Calculated properties

Q: What does PBE give for CdZnAl4O8 (space group F-43m, #216) (remark: doubtful: it includes the strain energy of another functional's geometry)?
A: The ΔH_f is -2.46 eV per atom.

Task: estimate the PBE+D3(BJ) result for In4Se3S (space group P-3m1) (P-3m1 order with 0% unlike pairs).
Answer: ρ_calc 5.320 g/cm³, mean nearest-neighbour distance 2.623 Å, lattice constant a 3.983 Å and lattice constant c 33.09 Å

Q: What does revPBE give for Mo6AgPt (space group Pm-3)?
A: The DOS within ~0.2 eV of E_F is 0.864 states/eV per atom.

Task: estimate the PBEsol result for SiSe2 (space group P6222, #180) (remark: without LO-TO splitting).
Answer: highest phonon wavenumber at q = 0 (without LO–TO splitting) 472 cm⁻¹
In experiments on SiSe2 (bulk chain structure of edge-sharing tetrahedra, Ibam), the highest zone-centre phonon is 515 cm⁻¹ (Raman).

Q: What does PBEsol give for AuAg2Bi (space group P-6m2) (remark: without LO-TO splitting)?
A: The highest phonon wavenumber at q = 0 (without LO–TO splitting) is 155 cm⁻¹.

Task: estimate the PBEsol result for TiRuO4 (space group P-421m, #113) ((100) plane strained biaxially by +0.5%).
Answer: atomic volume 10.4 Å³ per atom

Task: estimate the r2SCAN result for osbornite (TiN) (+1.5% strain applied along the [001] axis) (remark: without LO-TO splitting).
Answer: highest phonon wavenumber at q = 0 (without LO–TO splitting) 527 cm⁻¹

Q: What does PBE give for AgCu2Sb (space group P3m1, #156) (+0.75% strain applied along the [11-20] axis)?
A: The ⟨ε_⊥⟩ is -0.378 %.